Calculations on γ-MnO2 (No. 12) with HISS (remark: not the ground state) yield a largest spin moment on one atom of 2.767 μB. In experiments on MnO2 (P42/mnm), the ordered moment is 2.34 μB (for Mn).

Calculations on ZrMoWO8 (No. 8) (+1.5% uniaxial strain along [010]) with GGA-PBEsol yield a theoretical band gap of 2.8 eV.

With WC, we obtain for FeAu (No. 123) (remark: doubtful) a mean Fermi velocity of 3.730 10⁵ m/s.

With LDA, we obtain for MnZn (No. 123) (spins parallel) a density of states within about 0.4 eV of the Fermi level of 0.830 states/eV per atom, a spin polarisation near the Fermi level of -25.27 % and a largest spin moment on one atom of 2.672 μB. As measured, Mn0.50Zn0.50 (alloy, β1, CsCl type, Pm-3m) has an ordered moment of 3.4 μB (for Mn, canted, total Mn moment, neutron diffraction).

With AM05, we obtain for Sc2GeO5 (C2/c) (+2% uniaxial strain along [010], other dimensions held) (remark: doubtful) a hole mass (harmonic mean over directions) of 2.786 m_e.

With GGA-PBEsol, we obtain for CoMn2NbO6 (No. 1) a largest spin moment on one atom of 3.600 μB.

With optB88-vdW, we obtain for TiSeTe (P21/m) (remark: doubtful: it includes the strain energy of another functional's geometry) a formation energy of -1.0 eV per atom.

Calculations on Ti3Ru4Sb (No. 166) with r²SCAN yield a density of states within about 0.2 eV of the Fermi level of 0.770 states/eV per atom.

With r²SCAN, we obtain for B19 VPt (+3.6% uniaxial strain along [100]) a longest distance from Pt to its first shell of neighbours of 2.838 Å and a mean transverse strain of -0.877 %.

With HSE06, we obtain for IrTl2PO8 (No. 65) (remark: doubtful: the run may have ended in a false, metastable or unconverged electronic or spin state) a net magnetic moment of 0.2 μB per atom.

Calculations on NaGaTe2 (No. 115) with GGA-PBEsol yield a volume of 34 Å³ per atom.

With vdW-DF3-opt2, we obtain for Ta2Au2C (No. 166) a density of states within about 0.2 eV of the Fermi level of 0.507 states/eV per atom.

With GGA-PBEsol, we obtain for TaIrCu4 (F-43m) a Poisson's ratio (Hill average) of 0.314, a longitudinal speed of sound in a polycrystal of 5.166 km/s, a transverse speed of sound in a polycrystal of 2.693 km/s and an elastic Debye temperature of 387.3 K.

With mBEEF, we obtain for IrO2 (Pa-3) (+3% biaxial strain in the (001) plane, other dimensions held) a density of states within about 0.4 eV of the Fermi level of 0.658 states/eV per atom.

Calculations on Zr4HfCrN6 (No. 12) with GGA-PBEsol yield a formation energy of -1.4 eV per atom.

Calculations on LaInS2 (No. 166) with PET-OMAD-S (machine-learned potential) yield a volume of 27 Å³ per atom.

With PBEsol+DMFT, we obtain for FeCo3N (No. 221) (+1.2% uniaxial strain along [110]) a largest lasting moment of a d shell in the paramagnet of 2.817 μB and a largest instantaneous moment of a d shell of 2.937 μB.

Calculations on Pd2Bi (No. 36) with r2SCAN+SOC yield a formation energy of -0.2 eV per atom.

With r²SCAN, we obtain for MnSiN2 (R-3m) (on the lattice of MnCN2) a net magnetic moment of 0.0 μB per atom.

With HSE12s, we obtain for Sc2IrNi2Pt (No. 15) a density of states within about 0.4 eV of the Fermi level of 0.585 states/eV per atom.

Calculations on wurtzite CdTe (+3% shear strain between [0001] and [11-20]) with GLLB-SC yield a mean electron effective mass of 0.08 electron masses. In the lab, unstrained CdTe (F-43m) shows an electron mass of 0.1 m_e (298 K).

With r2SCAN+SOC, we obtain for Fe6Ga2N (No. 225) a net magnetic moment of 1.6 μB per atom.

Calculations on Co6SiGe3 (Cm) (-3.6% uniaxial strain along [001]) with OFR2 (remark: doubtful: the average over energy may be far from the value at the Fermi level itself, and can even change the other way) yield a density of states within about 0.2 eV of the Fermi level of 0.413 states/eV per atom.

With HSE06, we obtain for TiPt3Cu2 (No. 65) an elastic Debye temperature of 335.4 K.

Calculations on Ga7AlSe5S3 (No. 156) (+2.25% biaxial strain in the (0001) plane) with LDA yield a theoretical smallest direct gap of 0.609 eV.

Calculations on Fe3C (No. 182) (-0.75% biaxial strain in the (0001) plane) with GGA-PBEsol yield a lattice constant a of 4.547 Å, a lattice constant c of 4.284 Å, a density of 7.773 g/cm³, a mean distance to the nearest neighbour of 1.884 Å, a shortest distance from Fe to its first shell of neighbours of 1.884 Å and a longest distance from Fe to its first shell of neighbours of 1.884 Å. Experimentally, unstrained Fe3C (cementite, Pnma) has a density of 7.67 g/cm³ (300 K, powder X-ray diffraction). Experimentally, unstrained Fe3C (ε, P6322) has a = 4.77, c = 4.35 Å.

With r²SCAN, we obtain for BaCu3O4 (Pm-3n) a density of states within about 0.4 eV of the Fermi level of 0.515 states/eV per atom.

With r2SCAN+D3(BJ), we obtain for HfZr3Se12 (No. 8) (+3% uniaxial strain along [010]) a theoretical smallest direct gap of 1.041 eV.

Calculations on Zn3Cd2S2Te3 (No. 8) with GGA-PBEsol yield a theoretical smallest direct gap of 0.557 eV.

With LDA+U, we obtain for Y2Pt2O5 (No. 84) a hole mass (harmonic mean over directions) of 3.925 m_e.

With GGA-PBEsol, we obtain for LaCuO2 (P63/mmc) (remark: doubtful) a hole mass (harmonic mean over directions) of 1.969 m_e.

Calculations on KLi2AcBi2 (No. 164) with GGA-PBEsol yield a formation energy of -0.7 eV per atom.